With B3LYP, we obtain for RbOH (rubidium hydroxide) [P2_1/m, no. 11] (+1.6% (001) biaxial strain, out-of-plane dimension fixed) a calculated band gap of 4.83 eV.
Calculations on WSe3 (tungsten triselenide) [P-42_1m, no. 113] with HSE06@PBE yield a calculated band gap of 1.42 eV.
With DFT (PBEsol), we obtain for LaVO3 (lanthanum vanadite) [R-3c, no. 167] ([11-20]–[1-100] shear strain: +4.5%) a calculated band gap of 0.00 eV. In the lab, unstrained LaVO3 (perovskite, Pnma) shows an optical gap of 1.0 eV (approximate value).
Calculations on ZnSiN2 (zinc silicon nitride) [R3m, no. 160] with PBE0 yield a calculated band gap of 2.57 eV.
Calculations on KTiH3 [Pm-3m, no. 221] (using the KVH3 cell parameters) with LDA (VWN) yield a calculated band gap of 0.00 eV.
Calculations on Sc5C3N [P6_3mc, no. 186] (under an applied pressure of 6 GPa) with DFT-LDA yield a calculated band gap of 0.00 eV.
Calculations on Gd2Au2GaBi [P-6m2, no. 187] with PBEsol+U yield a calculated band gap of 0.00 eV.
With HSE06@PBE, we obtain for PbSiO4 [I41md] a calculated band gap of 1.99 eV.
With LDA (VWN), we obtain for Fe3PtNi2 [P4/mmm, no. 123] (using the Fe3PtPd2 cell parameters) a calculated band gap of 0.00 eV.
With HSE06@PBE, we obtain for GaAl2Sb3 [P3m1, no. 156] ([0001] axis strained uniaxially by -2.4%) a calculated band gap of 0.73 eV.
With HSE06@PBE, we obtain for cubic perovskite silver tantalate a calculated band gap of 3.31 eV.
Calculations on ZrS2 (zirconium disulfide) [P4_2/nmc, no. 137] with DFT-LDA yield a calculated band gap of 0.66 eV. In the lab, ZrS2 (1T octahedral layered, P-3m1) shows a band gap of 1.68 eV.
With r²SCAN+rVV10, we obtain for Zr2TiN3 [P2_1/m, no. 11] a calculated band gap of 0.00 eV.
Calculations on NaAlTe2 [Amm2, no. 38] with PBE+D3(BJ) yield a calculated band gap of 0.00 eV.
Calculations on GeF4 (germanium tetrafluoride) [I4/mmm, no. 139] (under an applied pressure of 2 GPa) with r²SCAN+D3(BJ) (remark: doubtful) yield a calculated band gap of 4.74 eV.
With B3LYP, we obtain for CdPbTe2 [R3m, no. 160] a calculated band gap of 1.72 eV.
With DFT (PBE), we obtain for InGaO3 [R3c, no. 161] a calculated band gap of 1.71 eV. Experimentally, InGaO3 (β-Ga2O3 type, C2/m) has a band gap of 3.3 eV (approximate).
Calculations on wurtzite CdS [P63mc] (+2% biaxial strain in the (10-10) plane) with DFT-LDA yield a calculated band gap of 0.86 eV. When unstrained CdS (P63mc) is measured, the band gap is 2.42 eV.
With r²SCAN+rVV10, we obtain for CuZnO2 [P4mm, no. 99] a calculated band gap of 0.00 eV.
With HSE06 hybrid DFT, we obtain for a 2D slab of MoO3 (molybdenum trioxide) (in-plane strain: -0.75%, biaxial) a calculated band gap of 2.74 eV.
Calculations on BaSrMg4Bi4 [P-3m1] (+2.4% uniaxial strain along [1-100]) with DFT (PBEsol) yield a calculated band gap of 0.29 eV.
Calculations on NiMo2 [P-3m1] (on the lattice of NiAl2) with DFT (PBEsol) yield a calculated band gap of 0.00 eV.
Calculations on BePbAs2 [R3m, no. 160] with DFT (PBE) yield a calculated band gap of 0.00 eV.
With PBE+D3(BJ), we obtain for Tl3AsSe2S [Cm, no. 8] (under an applied pressure of 8 GPa) a calculated band gap of 0.00 eV.
Calculations on SnZnO2 [P4/nmm, no. 129] with PBE+D3(BJ) yield a calculated band gap of 1.28 eV.
Calculations on epsilon-vanadyl phosphate [Cc, no. 9] with DFT (PBEsol) yield a calculated band gap of 1.68 eV.
With PBEsol+D3, we obtain for GeSi2C2Sn [Imm2, no. 44] (under an applied pressure of 9 GPa) a calculated band gap of 0.00 eV.
With HSE06@PBE, we obtain for KClF4 (potassium tetrafluorochlorate) [I4/mcm, no. 140] (using the KBrF4 cell parameters) a calculated band gap of 5.46 eV.
Calculations on Na3LiS4 [P-3m1, no. 164] ((0001)-plane biaxial strain: -2.4%) with DFT-LDA yield a calculated band gap of 1.04 eV.
Calculations on TlGaSeTe [C2, no. 5] ([100]–[010] shear strain: +3.38%) with PBE0@PBE (remark: doubtful: the k-points may have missed a band edge, or a crossing of bands) yield a calculated band gap of 1.23 eV.
With PBE+D3(BJ), we obtain for VSnSe4 [P2/m, no. 10] a calculated band gap of 0.00 eV.
With PBE+D3(BJ), we obtain for Bi2Te3-type indium(III) telluride [R-3m, no. 166] (using the Sb2Te3 cell parameters) a calculated band gap of 0.00 eV. Measurements on unstrained In2Te3 (high-temperature, sphalerite, F-43m) find a band gap of 1.04 eV (298 K).